DFT results

PbSn2ZnSe4 [P4mm] by r2SCAN → density of states within about 0.2 eV of the Fermi level 0.062 states/eV per atom
CMo3NRu [Imm2], under uniaxial strain of -1% in the [100] direction by r2SCAN → energy relative to the unstrained cell 1.904 meV/atom, uniaxial stress, positive in tension -4.945 GPa
Ge2Pd2Y [I4/mmm] by r2SCAN → density of states within about 0.2 eV of the Fermi level 0.481 states/eV per atom
Rh4Ni2Pd3 [Immm] by MACE-MPA-0 (machine-learned potential) → energy of formation 0.08 eV per atom
Ce2FeGe4 [Amm2], under uniaxial strain of +1% in the [100] direction by PBEsol → longest distance from Fe to its first shell of neighbours 2.334 Å, mean transverse strain -0.234 %
C8H18N2O4 [C2/m] by r2SCAN+D3(BJ) (remark: doubtful) → volume 8.0 Å³ per atom [experimental value: volume 8.38 Å³/atom (298 K, diffraction)]
Mo3CAs [Cmcm] by HSE06 → density of states within about 0.2 eV of the Fermi level 0.549 states/eV per atom
Cd3SeSn2Te4 [R3m] by PBEsol (remark: doubtful: it relaxed to a cell whose proportions differ from the given one's by over 8%) → volume 27.6 Å³ per atom
RhRu6 [R-3m] by PBEsol → volume 13.4 Å³ per atom
FeMn2Pd6 [Fmmm], +3% shear, axes [100] and [010] by MACE-MPA-0 (machine-learned potential) (remark: not the ground state) → energy relative to the unstrained cell 3.553 meV/atom, shear stress 2.520 GPa
Fe5GaV4 [P4/mmm] by r2SCAN (remark: doubtful) → net moment 0.47 μB per atom
C28H16N2 [C2/c], +2.4% shear, axes [010] and [001] by DD-r2SCANH (remark: doubtful: the k-mesh, or the interpolation on it, may be too coarse) → calculated smallest direct gap 2.801 eV
B2 CoFe, +4.5% equibiaxial strain in (110), other strain components zero by PET-OMat-S (machine-learned potential) → energy relative to the unstrained cell 56.03 meV/atom, mean in-plane stress, positive in tension 15.90 GPa
CPuRu3 [Pm-3m] by r2SCAN → energy of formation -0.22 eV per atom
C2Hf4InSb [P-6m2] by LDA → energy of formation -0.82 eV per atom
CrHf2Ir [P4/mmm] by vdW-DF-C09 → net moment 0.23 μB per atom
Ag2AuCa2Ni7 [Pm] by r2SCAN → energy of formation -0.06 eV per atom
Cu3In [Pmmn] by PBEsol → energy of formation 0.00 eV per atom
CuIn3Lu4 [P4/mmm] by PET-OMat-S (machine-learned potential) → elastic constant C44 44.82 GPa, Poisson's ratio (Hill average) 0.275, longitudinal speed of sound in a polycrystal 3.317 km/s, transverse speed of sound in a polycrystal 1.848 km/s, elastic Debye temperature 213.2 K
HfTe6Ti2 [P-31m], (0001) biaxial strain, ε = -2.4% by rev-vdW-DF2 → calculated band gap 0.00 eV
Al3Pu [R-3m], under uniaxial strain of +3.6% in the [11-20] direction by LDA (remark: not the ground state) → density of states within about 0.4 eV of the Fermi level 1.728 states/eV per atom, spin polarisation near the Fermi level 72.13 %, largest spin moment on one atom 4.776 μB
Bi3Se4 [R-3m] by r2SCAN+D3(BJ) → calculated band gap 0.00 eV
Sn3Te [I-4] by OFR2 → density of states within about 0.4 eV of the Fermi level 0.536 states/eV per atom
Sb8Se9 [R-3m] by SevenNet-0 (machine-learned potential) (remark: doubtful: it includes the strain energy of another functional's geometry) → energy of formation -0.23 eV per atom
AsSc4SnTe2 [P2/m], keeping the Sc4GeAsTe2 lattice by r2SCAN → elastic Debye temperature 342.0 K
AgCuIn3Ni3 [Pmm2] by r2SCAN → energy of formation 0.06 eV per atom
C15 Au2Pb, (001) biaxial strain, ε = -1.5% by EAM (force field) → lowest optical phonon at the zone centre (negative if imaginary) 44.50 cm⁻¹
CTe2 [Cmce], pressure: 2 GPa by rVV10 → density of states within about 0.2 eV of the Fermi level 0.122 states/eV per atom, enthalpy relative to the P42/mnm structure -76.58 meV/atom
Al10MoPt2Ti2W [Fmm2], pressure: 5 GPa by vdW-DF2 → calculated band gap 0.00 eV
C4H8I4Sn [P-42_1c] by LDA → calculated band gap 2.85 eV
MgO [R3m] by LDA → calculated smallest direct gap 3.673 eV [experimental value: MgO (rock-salt, Fm-3m): band gap 7.8 eV (approximate)]
Al2Fe3Ti [P4/mmm] by PBEsol → lattice constant a 2.881 Å, lattice constant c 8.548 Å, density 6.303 g/cm³, mean distance to the nearest neighbour 2.481 Å, shortest distance from Ti to its first shell of neighbours 2.493 Å, longest distance from Ti to its first shell of neighbours 2.493 Å